Simulation summary

With DFT (r2SCAN), we obtain for orthorhombic-I hafnium(IV) oxide (space group Pbca, no. 61) a bulk modulus of 240 GPa. When it is measured, the bulk modulus is 220 GPa (at room temperature, by x-ray diffraction under pressure). Calculations on Ba3US7 (space group Imm2, no. 44) with DFT (r2SCAN) (remark: the magnetic order is undecided) yield a maximum atomic magnetic moment μ_max of 1.91 Bohr magnetons and a saturation magnetization of 0.08 T. Calculations on Tl2HfBr6 (thallium hafnium bromide) (space group R-3, no. 148) with r2SCAN+rVV10 yield a volume of 31 Å3/atom. Calculations on Li18Ta17TcO36 (space group P3m1) with DFT (r2SCAN) yield a formation energy of -2.5 eV atom⁻¹. With r2SCAN+rVV10, we obtain for LaNiZn (space group P-62m, no. 189) a formation energy of -0.3 eV atom⁻¹. Calculations on gamma-magnesium orthogermanate (atoms: as cut) with G0W0 from r2SCAN yield a calculated G₀W₀ quasiparticle band gap of 6.56 eV. Experiment gives Mg2GeO4 (spinel, Fd-3m) an optical gap of 5.1 eV (film, spectroscopic ellipsometry). With the study of a defect (r2SCAN, against HSE06's band edges), we obtain for P on S's site in Ag2CdGeS4 (space group Pna21) a ΔE_f of the defect at midgap under optimal growth conditions for its formation of 1.11 eV. With DD-r2SCANH with spin-orbit coupling, we obtain for Pb3HgNb2O9 (space group Cm) an offset of the lowest direct gap above the band gap computed with DD-r²SCANH of 0.07 eV. Calculations on the (001) face of UAs2 (uranium diarsenide) (space group P4/nmm, no. 129) with r2SCAN+rVV10 yield an electron work function of 5.0 eV. With r2SCAN+rVV10, we obtain for LiAlGeTe4 (space group I-4, no. 82) a net magnetic moment μ of 0.0 μB/atom. Calculations on Sb4Te2S (space group R-3m, no. 166) with DFT (r2SCAN) yield a bulk modulus of 20 GPa. With r2SCAN+rVV10, we obtain for the (210) face of AuSb (space group Fm-3m, no. 225) an electron work function of 4.7 eV. With r2SCAN+rVV10, we obtain for Li2BeSiO4 (space group Pc) a ρ of 2.74 g/cm³, an energy above the lowest-energy combination of other phases of -37 meV atom⁻¹ and a cohesive energy E_c of 5.79 eV atom⁻¹. In the lab, it shows a density of 2.688 g/cm³ (liberite). Calculations on the (20-1) face of Ti8C3N2 (space group C2/m, no. 12) with DFT (r2SCAN) (remark: on the Ti2C side of (20−1), with the saddle 0.34 eV below the gas) yield a dissociative adsorption barrier of gas-phase H2O (r2SCAN) of 0.00 eV. Calculations on Ga2Ti2O7 (space group P21/c, no. 14) with DFT (r2SCAN) yield a bulk modulus of 87 GPa. With DFT (r2SCAN), we obtain for the (112) face of Hf3ZrN2 (space group C2/m, no. 12) a surface energy per unit area of 1.8 J/m^2. Calculations on TaRu4Ga3 (space group I4/mmm) with r2SCAN+rVV10 yield a net magnetic moment μ of 0.0 μB/atom. With DFT (r2SCAN), we obtain for InAsO3 (space group R3m, no. 160) a net magnetic moment μ of 0.0 μB/atom. With r2SCAN+rVV10, we obtain for the (311) surface of Hf3Zn3O (space group Fd-3m) a surface energy per unit area of 2.0 J/m^2. With DFT (r2SCAN), we obtain for Sc15RhC8 (space group P3m1, no. 156) a net magnetic moment μ of 0.0 μB/atom. With r2SCAN+rVV10, we obtain for HgSnF6 (space group R-3, no. 148) a calculated band gap of 3.1 eV. With DFT (r2SCAN), we obtain for the (110) face of Y2In3 (space group P4/mbm, no. 127) a surface energy per unit area of 1.0 J/m^2. Calculations on Zr4NbNi4P4 (space group I4/m, no. 87) with DFT (r2SCAN) (remark: −1.73 eV on another face) yield a meta-GGA (r2SCAN) adsorption energy for *O of -3.22 eV. Calculations on Cr4Sn3(BP3O12)(PO4)5 (space group Cm, no. 8) with r2SCAN+U (remark: the magnetic order is undecided) yield a maximum atomic magnetic moment μ_max of 3.07 Bohr magnetons, a saturation magnetization of 0.31 T and a ferromagnetic stabilization energy relative to the lowest competing magnetic order of 0.0 meV per magnetic atom.